Computed values

compound	symmetry	functional	remark	result	experimental value
O₄TaY	#115	DFT-LDA	-	computed E_g^dir 3.162 eV	O4TaY (C2/c): band gap 5.0 eV (transmittance)
HfO₃Sr	#127	SCAN	doubtful: it includes the strain energy of another functional's geometry	energy relative to the Pm3̄m phase -17.95 meV/atom	-